Q: What does GGA-PBEsol give for TaHf4C2N3 (R-3m) (+0.8% biaxial strain in the (0001) plane)?
A: The lattice strain perpendicular to the (0001) planes is -0.634 %.

Task: estimate the vdW-DF-cx result for trigonal CaH12O6Br2 (#150) (uniaxially strained by -0.5% along [0001]).
Answer: V/N 10 Å^3/atom
Experimentally, unstrained CaH12O6Br2 (P321) has a volume of 11.04 Å³/atom (diffraction).

Task: estimate the GGA-PBE result for tetragonal CsSc2P2 (#139).
Answer: density of states within about 0.2 eV of the Fermi energy 0.648 states/eV per atom

Task: estimate the GW (G0W0@PBE) result for tetragonal SnO2 (#137).
Answer: calculated E_g^dir 2.161 eV
When SnO2 (P42/mnm) is measured, the band gap is 3.59 eV.

Task: estimate the LDA result for rhombohedral ordered Mg0.5Zn0.5Se (#160).
Answer: reciprocal of the direction-averaged inverse hole effective mass 0.293 m₀

Task: estimate the r²SCAN result for monoclinic ordered PtGe0.375Si0.625 (#6) (uniaxially strained by +2% along [100]).
Answer: calculated energy gap 0.0 eV

Q: What does MACE-MPA-0 (machine-learned potential) give for LaCN (C2/m)?
A: The ΔE_f is -0.6 eV per atom.

Task: estimate the r²SCAN result for orthorhombic AgAu2Sn (#25) (uniaxially strained by +3.6% along [010]).
Answer: mean lateral strain ε_lat -1.554 %